First-principles data

| compound | symmetry | theory | cell volume per atom [Å^3/atom] | observed |
|---|---|---|---|---|
| RbPrO2 | R-3m | r²SCAN | 19.3 | - |
| orthorhombic SrO<sub>2</sub> (strontium dioxide) | Immm | r²SCAN | 15.2 | SrO2 (I4/mmm): volume = 13.76 Å³/atom (diffraction) |
| tetragonal Cu<sub>8</sub>Rh | I4/mmm | r²SCAN | 11.8 | - |
| tetragonal InZnTi<sub>2</sub> | P4/mmm | r²SCAN | 17.4 | - |
| HoCrO4 | I41/amd | r2SCAN+U | 12.9 | volume = 13.21 Å³/atom (diffraction) |
| orthorhombic RhNi<sub>3</sub>Si<sub>4</sub> | Pmn2<sub>1</sub> | r²SCAN | 12.4 | - |
| monoclinic tantalum(IV) telluride | C2/m | r2SCAN+rVV10 | 26.7 | volume = 26.32 Å³/atom (diffraction) |
| orthorhombic ZrGeTe<sub>4</sub> | Cmc2<sub>1</sub> | rev-vdW-DF2 | 29.6 | volume = 29.04 Å³/atom (150 K, diffraction) |
| triclinic As<sub>6</sub>O<sub>6</sub>S<sub>2</sub> | P-1 | r²SCAN | 21.4 | - |
| hexagonal Au<sub>2</sub>Pd<sub>3</sub>Ba | P6/mmm | r²SCAN | 20.5 | - |
| tetragonal Bi<sub>2</sub>ZnTi<sub>4</sub> | I4/mcm | r2SCAN+rVV10 | 19.9 | - |
| monoclinic NbTi<sub>5</sub>C<sub>5</sub> | Cm | r2SCAN+rVV10 | 11.2 | - |
| orthorhombic Sn<sub>4</sub>Ag<sub>4</sub>Sr<sub>3</sub> | Immm | r²SCAN | 26.3 | - |
| monoclinic MgSr<sub>2</sub>Ge<sub>2</sub>N<sub>2</sub> | P2<sub>1</sub>/m | r²SCAN | 20.1 | - |
| monoclinic Fe(SCN)<sub>2</sub> (ferrous thiocyanate) | C2/m | r²SCAN | 17.3 | volume = 16.92 Å³/atom (10 K, diffraction) |
| orthorhombic RuCuO<sub>4</sub> | Cmmm | vdW-DF-cx | 10.1 | - |
| VMo4Si3 | I4/mcm | r²SCAN | 13.9 | - |
| CaIr3B2 | P6/mmm | r²SCAN | 13.3 | - |
| cubic AgCu<sub>7</sub> | Fm-3m | r²SCAN | 12.2 | - |
| SrMnTeO6 | P312 | r2SCAN+U | 13.5 | - |
| orthorhombic SnTa<sub>4</sub>C<sub>2</sub> | Cmcm | r²SCAN | 14.7 | - |
| monoclinic SnHgAg<sub>2</sub>Se<sub>2</sub>S<sub>2</sub> | C2 | r2SCAN+rVV10 | 25.9 | - |
| tetragonal TaTiN | P4/nmm | GGA-PBEsol | 12.4 | - |
| orthorhombic CrHfSi | Pnma | LDA | 14.4 | - |
| orthorhombic Ni<sub>2</sub>TiB<sub>4</sub> | Immm | r²SCAN | 8.2 | - |
| ZrTa5C5 | C2/m | r²SCAN | 12.2 | - |
| monoclinic K<sub>2</sub>GeSi<sub>6</sub>O<sub>15</sub> | Cc | r²SCAN | 13.3 | volume = 13.29 Å³/atom (diffraction) |
| Cd3ZnSe4 | P-43m | HSEsol | 26.4 | - |
| tetragonal Al<sub>2</sub>SbP | P-4m2 | HSE | 24.6 | - |
| monoclinic Rh<sub>2</sub>Sr<sub>5</sub> | C2/c | r²SCAN | 34.2 | - |
| monoclinic ZnAg<sub>6</sub>Mg<sub>3</sub> | P2<sub>1</sub>/m | r²SCAN | 17.3 | - |
| rhombohedral ZnHgSeS | R3m | r²SCAN | 24.2 | - |